| Crystal | Symmetry | Case | Functional | Remark | Result | measured |
|---|---|---|---|---|---|---|
| WMoS2Te2 | - | sheet, +1% biaxial strain in its plane | LDA | - | E_vac − E_VBM 5.38 eV | - |
| cubic double perovskite AlSr₂SbO₆ | - | - | PBE+D4 | - | volume 11.9 A^3/atom | - |
| Nb₃AsP₂ | Imm2, #44 | under uniaxial strain of -2% in the [100] direction | PBE | - | length of lattice vector a 3.318 Å; lattice parameter b 3.407 Å; c lattice constant 34.93 Å; mass density 6.992 g/cm^3; average nearest-neighbor distance 2.556 Å; distance from niobium to the closest atom in its first coordination shell 2.537 Å | - |
| gallium niobate | P-4m2, #115 | - | PBEsol | - | E_f -2.31 eV atom⁻¹ | - |
| Al₂NiRh | P4/mmm, #123 | under uniaxial strain of +2.4% in the [001] direction | PBE | - | length of lattice vector a 2.933 Å; c lattice constant 6.011 Å; mass density 6.924 g/cm^3; average nearest-neighbor distance 2.544 Å; distance from rhodium to the closest atom in its first coordination shell 2.596 Å; distance from Rh to its farthest first-shell neighbor 2.596 Å | - |
| cubic PZO | Pm-3m, #221 | - | r2SCAN | - | E_f -2.66 eV atom⁻¹ | - |
| yttrium niobate | P2₁, #4 | ε_biax = -3% in the (001) plane, all other strains zero | r2SCAN | - | hole eff. mass (directional harmonic avg.) 1.933 m0; E_strain 31.25 meV per atom; avg. in-plane stress (+ = tension) -14.22 GPa | - |
| SnHfS₂Se₂ | - | nanosheet, ε_yy = +3%, other strain components zero, y in-plane and ⊥ shortest lattice vector | HSE06 | doubtful | EA 6.01 eV | - |
| HfGeO4 | I41/a | - | MACE-MPA-0 (machine-learned potential) | - | volume 10.6 A^3/atom | volume = 10.34 Å³/atom (diffraction) |
| IrPd2Au3 | C2/m | -1.6% biaxial strain in the (100) plane | BLYP | - | density of states within about 0.2 eV of the Fermi energy 0.950 states/eV per atom; avg. in-plane stress (+ = tension) -2.694 GPa | - |
| CdGeNAs | P3m1, #156 | in the unit cell of CdGeNSb | PET-OMat-S (machine-learned potential) | without LO-TO splitting | highest-frequency Γ mode without LO–TO splitting 607 cm⁻¹ | - |
| Bi₃Sb₂Te₅ | R-3m, #166 | at a pressure of 1.5 GPa | PBEsol | - | dilatation ΔV/V -2.874 % | - |
| hcp cadmium metal | P6₃/mmc, #194 | - | PET-OMat-S (machine-learned potential) | - | volume 22.7 A^3/atom | volume = 21.59 Å³/atom (diffraction) |
| ordered Cd₀.₅Hg₀.₅Te | P3m1, #156 | under uniaxial strain of -0.5% in the [11-20] direction | Stillinger-Weber (force field) | - | volume 33.8 A^3/atom | - |
| InBN₂ | P3m1, #156 | - | PET-OMAD-S (machine-learned potential) | - | volume 10.5 A^3/atom | - |
| L10 HgPd | - | +1.5% equibiaxial strain in (001) | PBE | - | length of lattice vector a 3.130 Å; c lattice constant 3.732 Å; mass density 13.94 g/cm^3; average nearest-neighbor distance 2.895 Å; distance from palladium to the closest atom in its first coordination shell 2.895 Å; distance from Pd to its farthest first-shell neighbor 3.130 Å | unstrained HgPd (AuCu type, P4/mmm): a = 3.026, c = 3.702 Å; unstrained HgPd (potarite, tetragonal, P4/mmm): density = 15.09 g/cm³ (from X-ray cell) |